Simulation summary

Q: What does DFT (PBE) give for AgAu<sub>3</sub>Cu<sub>2</sub>Sn<sub>2</sub> in Pm, monoclinic (-1.5% biaxial strain in the (001) plane)?
A: The maximum first-shell bond length around silver is 3.094 Å and the strain along the (001) plane normal is 2.423 %.

Task: estimate the DFT (PBE) result for cubic O<sub>3</sub>SrTi (+1% uniaxial strain along [001]).
Answer: calculated minimum vertical band gap 2.191 eV
Measurements on unstrained O3SrTi (cubic perovskite, Pm-3m) find a smallest direct gap of 3.75 eV (Γ-Γ).

Task: estimate the r2SCAN+rVV10 result for CdPbSeTe in P3m1, trigonal.
Answer: cell volume per atom 37.2 Å³/atom

Task: estimate the PBE+D4 result for MgS<sub>5</sub>Zn<sub>4</sub> in R3m, rhombohedral (+3% biaxial strain in the (0001) plane).
Answer: calculated electronic band gap 1.84 eV

Q: What does PET-MAD-S 1.6+D3(BJ) (machine-learned potential) give for HgS<sub>2</sub>Zn in P-4m2, tetragonal?
A: The elastic constant C<sub>44</sub> is 25.22 GPa, the isotropic Poisson ratio (VRH) is 0.367, the polycrystalline longitudinal sound velocity is 3.896 km s⁻¹, the v<sub>t</sub> (polycrystal) is 1.786 km s⁻¹ and the θ<sub>D</sub> from elastic constants is 213.0 K.

Q: What does DFT (PBE) give for β-brass (CuZn) in Pm-3m, cubic?
A: The cell volume per atom is 13.1 Å³/atom.
Experiment gives CuZn (Pm-3m) a volume of 12.77 Å³/atom (diffraction).

Q: What does PBE0 give for Ag<sub>2</sub>GaTe<sub>4</sub>V in I-4, tetragonal (+3% uniaxial strain along [001])?
A: The largest atomic spin magnetic moment is 2.011 Bohr magnetons.

Q: What does DFT (PBE) give for Mn<sub>2</sub>Sb<sub>2</sub>Yb in P-3m1, trigonal (-3% biaxial strain in the (0001) plane, other dimensions held)?
A: The total magnetic moment per atom is 0.00 μB per atom.

Task: estimate the PW91 result for Hf<sub>2</sub>NbO<sub>6</sub> in P-3m1, trigonal (remark: doubtful: the average over energy may be far from the value at the Fermi level itself, and can even change the other way).
Answer: electronic density of states near the Fermi level (within about 0.2 eV) 0.699 states/eV per atom

Q: What does mBJ give for Ge<sub>3</sub>O<sub>8</sub>Si in R-3, rhombohedral (+1.6% uniaxial strain along [1-100])?
A: The calculated electronic band gap is 3.08 eV.

Task: estimate the PBE+D3(BJ) result for GaGe<sub>2</sub>V in R3m, rhombohedral (at 2 GPa).
Answer: electronic density of states near the Fermi level (within about 0.2 eV) 0.696 states/eV per atom and avg. Fermi velocity v<sub>F</sub> 4.324 10⁵ m/s

Q: What does DFT (PBEsol) give for CuSbSr in P6<sub>3</sub>/mmc, hexagonal (+3% biaxial strain in the (0001) plane) (remark: doubtful)?
A: The mean in-plane stress (negative in compression) is 4.027 GPa.

Q: What does DFT (PBE) give for Al<sub>2</sub>Ga<sub>3</sub>N<sub>6</sub>Sc in Cm, monoclinic?
A: The average of the 4 shortest interatomic distances from the Sc site is 2.067 Å.

Task: estimate the rev-vdW-DF2 result for GeBi3SbTe7 in P3m1.
Answer: lattice parameter a 4.368 Å, cell parameter along the c axis 23.91 Å, crystal density 7.208 g/cc, average distance from each atom to its closest neighbor 3.066 Å, shortest Bi–neighbor distance in the first coordination shell 3.077 Å and maximum first-shell bond length around bismuth 3.274 Å

Task: estimate the DFT (PBE) result for B<sub>2</sub>MgO<sub>6</sub>Sr<sub>2</sub> in C2/m, monoclinic (+0.75% biaxial strain in the (010) plane).
Answer: calculated minimum vertical band gap 4.507 eV
In the lab, unstrained B2MgO6Sr2 (C2/m) shows an optical gap of 7.21 eV (single crystal, UV cut-off edge in transmission).

Task: estimate the PET-OMat-S (machine-learned potential) result for CdMgP<sub>4</sub>Sn<sub>2</sub> in I-4, tetragonal.
Answer: E<sub>form</sub> -0.22 eV per atom

Q: What does DFT (PBE) give for a sheet of GaTe (+0.75% biaxial strain in its plane)?
A: The EA is 3.90 eV.

Q: What does DFT (PBE) give for L10 FePd?
A: The electronic density of states near the Fermi level (within about 0.2 eV) is 0.637 states/eV per atom, the avg. Fermi velocity v<sub>F</sub> is 4.881 10⁵ m/s, the spin polarisation in the vicinity of the Fermi level is -58.59 % and the largest atomic spin magnetic moment is 2.928 Bohr magnetons.
In experiments on it, the ordered moment is 3.01 μB (for Fe, extrapolated from room temperature to 0 K, by neutron diffraction).

Task: estimate the PBE+D3(BJ) result for Al<sub>2</sub>La in Cmmm, orthorhombic.
Answer: electronic density of states near the Fermi level (within about 0.2 eV) 0.601 states/eV per atom

Q: What does RPBE give for Al<sub>2</sub>HfO<sub>6</sub>Pb in Imm2, orthorhombic (remark: doubtful: it includes the strain energy of another functional's geometry)?
A: The E<sub>form</sub> is -2.46 eV per atom.

Q: What does DFT (PBEsol) give for Ni3AgCuIn in P-6m2 (at 10 GPa)?
A: The cell volume per atom is 12.5 Å³/atom.

Task: estimate the DFT (r2SCAN) result for TiTaMo4 in P2/m.
Answer: electronic density of states near the Fermi level (within about 0.2 eV) 0.779 states/eV per atom

Task: estimate the DFT (LDA) result for Heusler FeCo2Ge in Fm-3m (at 10 GPa).
Answer: avg. Fermi velocity v<sub>F</sub> 2.331 10⁵ m/s and largest atomic spin magnetic moment 2.672 Bohr magnetons

Task: estimate the DFT (PBEsol) result for monoclinic As<sub>2</sub>Co.
Answer: cell volume per atom 15.1 Å³/atom
Measurements on it find a volume of 15.42 Å³/atom (diffraction).